Computed values

formula; symmetry; system; functional; theoretical minimum direct band gap [eV]; expt.
Mg2SnSiN4; I-4; at 8 GPa; PBE+D2; 2.768; -
ScAlN2; P3m1; -; GW (G0W0@PBE); 4.332; -
As2Se3; -; atomically thin sheet; PBE0@PBE; 1.945; -
ferroelectric orthorhombic ZrO2; -; (001) biaxial strain, ε∥ = -1.5%, ε⊥ = 0; PBE0@PBE; 6.736; unstrained ZrO2 (monoclinic, P21/c): smallest direct gap 5.3 eV (electron energy loss spectroscopy)
galena (PbS); Fm-3m; +1.5% uniaxial strain parallel to [110]; GW (G0W0@LDA); 0.866; unstrained PbS (rocksalt, Fm-3m): smallest direct gap 0.41 eV (300 K, direct)
Ga2ScN3; P3m1; -; vdW-DF-cx; 2.055; -
ScSi2TaO8; I-4m2; -; revTPSS; 3.890; -
Ga2InN3; R3; +0.8% uniaxial strain along [0001]; HSE06@PBE; 1.865; -
W2MoS3Se3; Cm; (001) plane strained biaxially by -1.5%; GLLB-SC; 1.966; -
Li2TaNbO6; C2; +3% uniaxial strain parallel to [001]; rSCAN; 4.401; -
MgZn3O4; Pmm2; -; hybrid DFT (HSE06); 2.833; MgZn3O4 (alloy, P63mc): band gap 3.83 eV (film, optical absorption)
Mg2TiSiO6; R3; -; r2SCAN0; 6.206; -
GaAlN2; Pm; -; HSE06@PBE; 4.086; -
HgGa2S4; Ama2; -; HSE06@PBE; 1.614; HgGa2S4 (I-4): smallest direct gap 2.84 eV
Sr2OSe; R-3m; -; GW (G0W0@PBE); 3.550; -
MgSiO3; C2/m; (100) plane strained biaxially by +1.5%; PBE0@PBE; 7.555; unstrained MgSiO3 (enstatite, Pbca): band gap 8.8 eV (300 K, normal-incidence specular reflectance)